DFT results

With r2SCAN meta-GGA, we obtain for Sn3Ba8GeP8 (P1) a unit-cell edge length a of 7.671 Å, a lattice parameter b of 8.763 Å, a cell parameter along the c axis of 9.723 Å, a mass density of 4.671 g/cc, an average nearest-neighbour interatomic distance of 2.743 Å and a shortest bond length from P to its first coordination sphere of 2.304 Å. Calculations on ε-TaN (P-62m) with r2SCAN meta-GGA yield a unit-cell edge length a of 5.210 Å, a cell parameter along the c axis of 2.913 Å, a mass density of 14.18 g/cc, an average nearest-neighbour interatomic distance of 2.085 Å, a shortest bond length from N to its first coordination sphere of 2.043 Å and a longest N–neighbour distance in the first coordination sphere of 2.168 Å. Measurements on it find a = 5.191, c = 2.906 Å (ε, hexagonal) and a density of 14.1 g/cm³ (hexagonal, directly measured, not X-ray density). With HSE06 hybrid DFT, we obtain for BiAgSrBa (F-43m) a unit-cell edge length a of 8.268 Å, a mass density of 6.366 g/cc and an average nearest-neighbour interatomic distance of 3.580 Å. With r2SCAN meta-GGA, we obtain for Rh3Pt5 (I-4m2) a unit-cell edge length a of 3.889 Å, a cell parameter along the c axis of 15.60 Å, a mass density of 18.07 g/cc and an average nearest-neighbour interatomic distance of 2.734 Å. With r2SCAN meta-GGA, we obtain for CsCl-type RhSc a unit-cell edge length a of 3.216 Å, a mass density of 7.382 g/cc and an average nearest-neighbour interatomic distance of 2.785 Å. In experiments on it, a = 3.206 Å (CsCl type). With HSE06 hybrid DFT, we obtain for ScAgCu2F8 (I-4) (+2.4% biaxial strain in the (001) plane) a unit-cell edge length a of 5.484 Å, a cell parameter along the c axis of 10.20 Å, a mass density of 4.675 g/cc, an average nearest-neighbour interatomic distance of 1.978 Å, a shortest bond length from Sc to its first coordination sphere of 2.117 Å and a longest Sc–neighbour distance in the first coordination sphere of 2.229 Å. With DFT (PBEsol), we obtain for CaPbCu4O6 (Pmm2) a unit-cell edge length a of 4.009 Å, a lattice parameter b of 10.47 Å, a cell parameter along the c axis of 3.712 Å, a mass density of 6.368 g/cc and an average nearest-neighbour interatomic distance of 1.945 Å. With r2SCAN+D3(BJ), we obtain for C12H10Cl2HgN2O4 (P-1) (pressurized to 2 GPa) a unit-cell edge length a of 3.631 Å, a lattice parameter b of 6.202 Å, a cell parameter along the c axis of 14.22 Å, a mass density of 2.777 g/cc, an average nearest-neighbour interatomic distance of 1.262 Å and a shortest bond length from N to its first coordination sphere of 1.326 Å. When C12H10Cl2HgN2O4 (P-1) is measured, a = 3.83, b = 6.563, c = 14.583 Å (single crystal, 298 K, single-crystal X-ray diffraction, on the paper's own axes). With DFT (PBEsol), we obtain for Sc3HfCo4 (Pmmm) (+0.75% biaxial strain in the (001) plane) a unit-cell edge length a of 3.118 Å, a lattice parameter b of 4.393 Å, a cell parameter along the c axis of 8.667 Å, a mass density of 7.680 g/cc, an average nearest-neighbour interatomic distance of 2.648 Å and a shortest bond length from Hf to its first coordination sphere of 2.621 Å. Calculations on Ni2Ru4Lu5Y (I4/mmm) with r2SCAN meta-GGA yield a unit-cell edge length a of 4.720 Å, a cell parameter along the c axis of 19.62 Å, a mass density of 11.29 g/cc, an average nearest-neighbour interatomic distance of 2.845 Å, a shortest bond length from Lu to its first coordination sphere of 2.820 Å and a longest Lu–neighbour distance in the first coordination sphere of 3.337 Å. Calculations on ScFeSi (Pnma) with r2SCAN meta-GGA yield a unit-cell edge length a of 6.530 Å, a lattice parameter b of 4.032 Å, a cell parameter along the c axis of 6.596 Å, a mass density of 4.930 g/cc and an average nearest-neighbour interatomic distance of 2.431 Å. With HSE06 hybrid DFT, we obtain for delafossite CuAlO2 (R-3m) a unit-cell edge length a of 2.852 Å, a cell parameter along the c axis of 16.95 Å, a mass density of 5.111 g/cc, an average nearest-neighbour interatomic distance of 1.875 Å, a shortest bond length from O to its first coordination sphere of 1.865 Å and a longest O–neighbour distance in the first coordination sphere of 1.906 Å. Experiment gives it a = 2.857, c = 16.939 Å (delafossite) and a density of 5.104 g/cm³ (rhombohedral, X-ray). Calculations on Ga8Ni3CoBa4 (Cm) with r2SCAN meta-GGA yield a unit-cell edge length a of 8.172 Å, a lattice parameter b of 14.18 Å, a cell parameter along the c axis of 6.372 Å, a mass density of 6.373 g/cc, an average nearest-neighbour interatomic distance of 2.640 Å and a β angle of the conventional unit cell of 108.7 deg. With r2SCAN meta-GGA, we obtain for Hg2Cd2MgTe5 (C2/m) (pressurized to 2 GPa) a unit-cell edge length a of 14.09 Å, a lattice parameter b of 4.203 Å, a cell parameter along the c axis of 10.38 Å, a mass density of 7.891 g/cc, an average nearest-neighbour interatomic distance of 2.954 Å and a shortest bond length from Cd to its first coordination sphere of 2.973 Å. With DFT (PBEsol), we obtain for Ni3Co2Rh2Ir (Fmmm) a unit-cell edge length a of 7.082 Å, a lattice parameter b of 7.284 Å, a cell parameter along the c axis of 7.322 Å, a mass density of 12.17 g/cc and an average nearest-neighbour interatomic distance of 2.540 Å. With r2SCAN meta-GGA, we obtain for In3Pd2 (P-3m1) (-2.4% isotropic strain within the (0001) plane) a unit-cell edge length a of 4.451 Å, a cell parameter along the c axis of 5.666 Å, a mass density of 9.520 g/cc, an average nearest-neighbour interatomic distance of 2.740 Å, a shortest bond length from Pd to its first coordination sphere of 2.714 Å and a longest Pd–neighbour distance in the first coordination sphere of 3.106 Å. As measured, unstrained In3Pd2 (D5_13, P-3m1) has a = 4.535, c = 5.512 Å. With r2SCAN meta-GGA, we obtain for Ag3NiPt2 (C2/m) a unit-cell edge length a of 9.519 Å, a lattice parameter b of 2.779 Å, a cell parameter along the c axis of 7.690 Å, a mass density of 13.99 g/cc, an average nearest-neighbour interatomic distance of 2.696 Å and a β angle of the conventional unit cell of 115.6 deg. Calculations on CsCl-type InTe (pressurized to 3 GPa) with r2SCAN meta-GGA yield a unit-cell edge length a of 3.784 Å, a mass density of 7.429 g/cc, an average nearest-neighbour interatomic distance of 3.277 Å, a shortest bond length from Te to its first coordination sphere of 3.277 Å, a longest Te–neighbour distance in the first coordination sphere of 3.277 Å and a ΔV/V0 of -5.918 %. In the lab, InTe (I4/mcm) at ambient pressure shows a density of 6.29 g/cm³ (298 K). Calculations on Bi2SbGaTe6 (R3m) with r2SCAN+D3(BJ) yield a unit-cell edge length a of 4.267 Å, a cell parameter along the c axis of 61.56 Å, a mass density of 7.058 g/cc and an average nearest-neighbour interatomic distance of 2.998 Å. Calculations on ZrPo (P6_3/mmc) with r2SCAN meta-GGA yield a unit-cell edge length a of 3.834 Å, a cell parameter along the c axis of 8.216 Å, a mass density of 9.531 g/cc, an average nearest-neighbour interatomic distance of 3.020 Å, a shortest bond length from Zr to its first coordination sphere of 3.020 Å and a longest Zr–neighbour distance in the first coordination sphere of 3.020 Å. In the lab, it shows a = 4.031, c = 6.907 Å (NiAs type, 298 K). With HSE06+D3, we obtain for Ga3AlTe3Se (Cm) a unit-cell edge length a of 6.917 Å, a lattice parameter b of 3.993 Å, a cell parameter along the c axis of 17.09 Å, a mass density of 4.910 g/cc, an average nearest-neighbour interatomic distance of 2.538 Å and a β angle of the conventional unit cell of 90.00 deg. Calculations on Ga2STe2 (Imm2) (+1.5% isotropic strain within the (100) plane) with HSE06 hybrid DFT yield a unit-cell edge length a of 4.129 Å, a lattice parameter b of 12.18 Å, a cell parameter along the c axis of 6.005 Å, a mass density of 4.694 g/cc, an average nearest-neighbour interatomic distance of 2.405 Å and a strain perpendicular to the (100) plane of -0.253 %. Calculations on WS3 (Pbcn) (pressurized to 0.5 GPa) with rev-vdW-DF2 yield a unit-cell edge length a of 8.255 Å, a lattice parameter b of 11.12 Å, a cell parameter along the c axis of 8.257 Å, a mass density of 4.907 g/cc, an average nearest-neighbour interatomic distance of 2.215 Å and a shortest bond length from S to its first coordination sphere of 2.123 Å. Calculations on C4H6N2Te2Ge (Pmmn) (at 3 GPa) with r2SCAN+D3(BJ) yield a unit-cell edge length a of 7.211 Å, a lattice parameter b of 9.876 Å, a cell parameter along the c axis of 5.566 Å, a mass density of 3.435 g/cc, an average nearest-neighbour interatomic distance of 1.277 Å and a shortest bond length from Ge to its first coordination sphere of 1.875 Å. With r2SCAN meta-GGA, we obtain for GaNiTa (P-62m) a unit-cell edge length a of 6.294 Å, a cell parameter along the c axis of 3.690 Å, a mass density of 12.18 g/cc, an average nearest-neighbour interatomic distance of 2.466 Å, a shortest bond length from Ga to its first coordination sphere of 2.388 Å and a longest Ga–neighbour distance in the first coordination sphere of 2.440 Å. With r2SCAN meta-GGA, we obtain for Cr2Lu2C3 (C2/m) (-0.8% isotropic strain within the (100) plane) a unit-cell edge length a of 10.50 Å, a lattice parameter b of 3.244 Å, a cell parameter along the c axis of 5.393 Å, a mass density of 9.219 g/cc, an average nearest-neighbour interatomic distance of 2.044 Å and a shortest bond length from Lu to its first coordination sphere of 2.360 Å. With DFT (PBEsol), we obtain for SiO2 (Ia-3d) (+1.5% isotropic strain within the (111) plane) a unit-cell edge length a of 13.64 Å, a mass density of 1.888 g/cc, an average nearest-neighbour interatomic distance of 1.622 Å, a shortest bond length from O to its first coordination sphere of 1.618 Å, a longest O–neighbour distance in the first coordination sphere of 1.628 Å and a strain perpendicular to the (111) plane of -1.616 %. Experimentally, unstrained SiO2 (hexagonal quartz-like) has a density of 2.65 g/cm³. With r2SCAN+D3(BJ), we obtain for Pt3TeS3Se2 (P3m1) (-3% biaxial strain in the (0001) plane) a unit-cell edge length a of 3.588 Å, a cell parameter along the c axis of 16.37 Å, a mass density of 8.799 g/cc, an average nearest-neighbour interatomic distance of 2.449 Å, a shortest bond length from Pt to its first coordination sphere of 2.407 Å and a longest Pt–neighbour distance in the first coordination sphere of 2.600 Å. Calculations on Sn3SeTe2 (I4/mmm) (+1.5% uniaxial deformation along [001]) with r2SCAN meta-GGA yield a unit-cell edge length a of 4.427 Å, a cell parameter along the c axis of 19.03 Å, a mass density of 6.149 g/cc, an average nearest-neighbour interatomic distance of 3.085 Å, a shortest bond length from Sn to its first coordination sphere of 3.036 Å and a longest Sn–neighbour distance in the first coordination sphere of 3.284 Å. With DFT (PBEsol), we obtain for Al5InSb6 (Pm) (-0.5% isotropic strain within the (001) plane) a unit-cell edge length a of 7.583 Å, a lattice parameter b of 4.384 Å, a cell parameter along the c axis of 10.80 Å, a mass density of 4.532 g/cc, an average nearest-neighbour interatomic distance of 2.672 Å and a shortest bond length from Sb to its first coordination sphere of 2.640 Å. Calculations on Al2CaTe4 (I422) with HSE06 hybrid DFT yield a unit-cell edge length a of 8.147 Å, a cell parameter along the c axis of 6.677 Å, a mass density of 4.530 g/cc, an average nearest-neighbour interatomic distance of 2.742 Å, a shortest bond length from Te to its first coordination sphere of 2.626 Å and a longest Te–neighbour distance in the first coordination sphere of 2.626 Å. Calculations on Al3ScGa2N4P2 (Cm) (+2% isotropic strain within the (001) plane) with HSE06 hybrid DFT yield a unit-cell edge length a of 18.04 Å, a lattice parameter b of 3.529 Å, a cell parameter along the c axis of 5.542 Å, a mass density of 3.607 g/cc, an average nearest-neighbour interatomic distance of 2.014 Å and a shortest bond length from Sc to its first coordination sphere of 2.082 Å.